CoRhNiAl3 in P4mm
functional: PET-OMat-S (machine-learned potential)
volume: 12.4 Å^3/atom

RuCoIr2Si8 in P2/m
functional: PBE
remark: doubtful: it includes the strain energy of another functional's geometry
heat of formation: -0.40 eV atom⁻¹

rock-salt TiC in Fm-3m, under biaxial strain of -0.75% in the (001) plane
functional: MEAM (force field)
volume: 10.7 Å^3/atom
lab value: unstrained TiC (Fm-3m): volume = 10.13 Å³/atom (diffraction)

GeSSe in Cc, -1% uniaxial strain along [001]
functional: PBEsol
ΔE vs. the undeformed cell: 0.301 meV atom⁻¹
σ (uniaxial, tension positive): -0.369 GPa